DFT results

With PBE, we obtain for the (11-20) surface of tantalum monosulfide (P-6m2, no. 187) (4.9 Å slab) a workfunction of 3.68 eV.

With PBEsol+D3, we obtain for the (001) surface of LiAg (I4_1/amd, no. 141) (6.0 Å slab) a workfunction of 3.34 eV.

With PBE+D3, we obtain for the (010) surface of AuCuSn2 (Pnnm, no. 58) (10.9 Å slab) a workfunction of 4.34 eV.

With LDA, we obtain for the (110) surface of CoNiIn2 (P4/mmm, no. 123) (4.3 Å slab) a workfunction of 4.62 eV.

With LDA, we obtain for the (100) surface of C49-titanium disilicide (7.1 Å slab) a workfunction of 4.46 eV. Measurements on TiSi2 (Fddd) find a work function of 4.53 eV (photoemission in ultrahigh vacuum).

Calculations on the (001) surface of rocksalt lanthanum monoselenide (15.3 Å slab) with PBEsol yield a workfunction of 2.62 eV.

Calculations on the (0001) surface of 4H-Cu (P63/mmc) (14.7 Å film) with PBE+D3 yield a workfunction of 4.84 eV. In the lab, Cu (Fm-3m) shows a work function of 4.7 eV (photoelectric).

Calculations on a 2D sheet of CuAl2S4 (R3m, no. 160) (2-layer slab) with PBE+D3(BJ) (remark: doubtful) yield a workfunction of 6.64 eV.

With PW91, we obtain for a 2D sheet of HfSeTe (P3m1, no. 156) (2-layer slab) (remark: doubtful) a workfunction of 4.90 eV.

Calculations on the (11-20) surface of ZrV2CN2 (P3m1, no. 156) (7.6 Å slab) with PW91 yield a workfunction of 3.11 eV.

Calculations on the (010) surface of Sc2Pt3Si2 (Pbam, no. 55) (13.0 Å slab) with r2SCAN yield a workfunction of 3.65 eV.

Calculations on the (11-20) surface of Li5In4 (P-3m1, no. 164) (4.7 Å slab) with r2SCAN yield a workfunction of 3.22 eV.

With PBEsol, we obtain for the (110) surface of VTaC2 (P4/mmm, no. 123) (4.3 Å slab) a workfunction of 3.67 eV.

Calculations on a (001)-oriented film of Ta2VC3 (slab thickness ca. 14 Å, Miller indices {110} in the underlying cubic lattice, Nb substitution at the outermost Ta positions) with optB88-vdW yield a workfunction of 4.06 eV.

With r2SCAN, we obtain for the (010) surface of GST (Cm, no. 8) (9.0 Å slab) (remark: doubtful) a workfunction of 4.69 eV. As measured, Ge2Sb2Te5 (metastable rock salt, Fm-3m) has a work function of 5.1 eV (film, (111) face, laser photoemission).

With r2SCAN, we obtain for the (100) surface of eta2-AlCu (C2/m) (6.0 Å film) a workfunction of 4.26 eV.